zinc-blende GaSb: theory against experiment

Cohesive energy
- calculated, DFT (PBE): 2.82 eV/atom
- calculated, diffusion Monte Carlo, on the r2SCAN+rVV10 structure: 2.94 eV/atom
- calculated, AFQMC, on the r2SCAN+rVV10 structure: 3.11 eV/atom
- calculated, RPA, on the r2SCAN+rVV10 structure: 2.96 eV/atom
- calculated, r2SCAN+rVV10: 3.12 eV/atom
- calculated, the RPA on formation and cohesion (on PBEsol's orbitals): 2.9 eV/atom
- calculated, DFT (r2SCAN): 2.93 eV/atom
- calculated, AFQMC: 3.109 eV/atom
- measured: 134 kcal/mol, or 2.91 eV per atom (ZnS type, atomization enthalpy at 298 K, thermochemical cycle)
- measured: 138.4 kcal/mol, or 3.001 eV per atom (sphalerite, heat of atomization from formation and evaporation heats)
- measured: 139 kcal/mol, or 3.01 eV per atom (four-coordinate structure)

TO phonon
- calculated, BEEF-vdW: 205 cm⁻¹
- calculated, B3LYP: 213 cm⁻¹
- calculated, HSEsol: 232 cm⁻¹
- calculated, r2SCAN+rVV10, harmonic: 227 cm⁻¹
- calculated, DFT (LDA): 225 cm⁻¹
- calculated, DFT (PBEsol): 220 cm⁻¹
- calculated, DFT (r2SCAN): 223 cm⁻¹
- calculated, PBE0: 228 cm⁻¹
- calculated, PBEsol, harmonic, on the crystal relaxed again in that: 220 cm⁻¹
- calculated, LAK: 215 cm⁻¹
- calculated, PET-OMAD, harmonic, on a structure that the potential relaxed and DFT didn't: 214 cm⁻¹
- calculated, hybrid DFT (HSE06): 226 cm⁻¹
- calculated, DFT (PBE): 210 cm⁻¹
- calculated, AM05: 218 cm⁻¹
- measured: 230.5 cm⁻¹

C44
- calculated, DFT (LDA): 42.35 GPa
- calculated, DFT (PBE): 35.83 GPa
- calculated, DFT (PBEsol): 38.62 GPa
- calculated, rSCAN: 51.47 GPa
- calculated, hybrid DFT (HSE06): 45.7 GPa
- calculated, r2SCAN+D4: 39.22 GPa
- calculated, optB86b-vdW: 36.52 GPa
- calculated, PBE0: 46.5 GPa
- calculated, PW91: 36.16 GPa
- calculated, MACE-MPA-0+D3(BJ) (machine-learned potential): 37.89 GPa
- calculated, revPBE: 34.82 GPa
- calculated, DFT (r2SCAN): 39.49 GPa
- calculated, BEEF-vdW: 34.6 GPa
- calculated, PBEsol+D3: 40.5 GPa
- measured: 43.3 GPa (cubic, 298 K)

C12
- calculated, PET-OMat-S (machine-learned potential): 31.3 GPa
- calculated, r2SCAN+rVV10: 39.6 GPa
- calculated, DFT (r2SCAN): 36.8 GPa
- calculated, PBE+rVV10L: 34.19 GPa
- calculated, DFT (LDA): 39.64 GPa
- calculated, PBE0: 37.9 GPa
- calculated, rSCAN: 34.57 GPa
- calculated, hybrid DFT (HSE06): 36.7 GPa
- calculated, PBE+D3: 34.11 GPa
- calculated, DFT (PBEsol): 36.86 GPa
- calculated, MACE-MPA-0 (machine-learned potential): 39.07 GPa
- calculated, r2SCAN+D3: 39.2 GPa
- calculated, DFT (PBE): 31.27 GPa
- calculated, B3LYP: 28.3 GPa
- measured: 40.26 GPa (zincblende, 298 K)
- measured: 40.4 GPa (single crystal, 298 K, adiabatic)
- measured: 41.2 GPa (single crystal, 298 K, adiabatic)
- measured: 40.27 GPa

C11
- calculated, PBE0: 88.8 GPa
- calculated, DFT (LDA): 87.06 GPa
- calculated, optB88-vdW: 71.4 GPa
- calculated, LAK: 84.2 GPa
- calculated, DFT (r2SCAN): 83.68 GPa
- calculated, HSE06+D3: 94.8 GPa
- calculated, DFT (PBEsol): 80.3 GPa
- calculated, revPBE+D3: 81 GPa
- calculated, PBEsol+D3(BJ): 86.81 GPa
- calculated, RPBE+D3: 74.76 GPa
- calculated, MACE-MPA-0+D3(BJ) (machine-learned potential): 73.14 GPa
- calculated, hybrid DFT (HSE06): 87 GPa
- calculated, DFT (PBE): 72.01 GPa
- calculated, PET-MAD-S 1.6 (machine-learned potential): 74.39 GPa
- measured: 88.4 GPa (at 298 K, from ultrasonic wave velocities)
- measured: 88.34 GPa (cubic)
- measured: 88.5 GPa (ZnS type, single crystal, adiabatic)

Formation energy
- calculated, DFT (PBEsol): -0.122 eV/atom
- calculated, PET-MAD-S 1.6+D3(BJ) (machine-learned potential): -0.215 eV/atom
- calculated, BEEF-vdW: -0.176 eV/atom
- calculated, hybrid DFT (HSE06): -0.252 eV/atom
- calculated, PW91: -0.177 eV/atom
- calculated, OFR2: -0.182 eV/atom
- calculated, PBE0: -0.271 eV/atom
- calculated, DFT (PBE): -0.164 eV/atom
- calculated, BLYP: -0.214 eV/atom
- calculated, PET-OMATPES (a learned potential that was trained on r2SCAN), at its own relaxed structure and not DFT's: -0.236 eV/atom
- calculated, revPBE+D3: -0.078 eV/atom
- calculated, DFT (r2SCAN): -0.235 eV/atom
- calculated, r2SCANh: -0.269 eV/atom
- calculated, revPBE: -0.183 eV/atom
- measured: -43.9 kJ/mol, or -0.227 eV/atom (formation enthalpy, 298 K)

Highest zone-center phonon (calculated without LO-TO splitting)
- calculated, optB88-vdW: 210 cm⁻¹
- calculated, PET-MAD-S 1.6 (machine-learned potential): 221.4 cm⁻¹
- calculated, DFT (PBEsol): 220.1 cm⁻¹
- calculated, SevenNet-l3i5 (machine-learned potential): 175.2 cm⁻¹
- calculated, hybrid DFT (HSE06): 226 cm⁻¹
- calculated, vdW-DF-C09: 226 cm⁻¹
- calculated, DFT (r2SCAN): 223.4 cm⁻¹
- calculated, PET-OMAD, harmonic, on a structure that the potential relaxed and DFT didn't: 214 cm⁻¹
- calculated, DFT (PBE): 210 cm⁻¹
- calculated, PBE0: 228 cm⁻¹
- calculated, OFR2: 226 cm⁻¹
- calculated, AM05: 218 cm⁻¹
- calculated, DFT (LDA): 228.3 cm⁻¹
- calculated, TPSS: 210.1 cm⁻¹
- measured: 225.6 cm⁻¹ (zinc blende, Raman scattering)
- measured: 226 cm⁻¹ (by Raman scattering, on a bulk sample)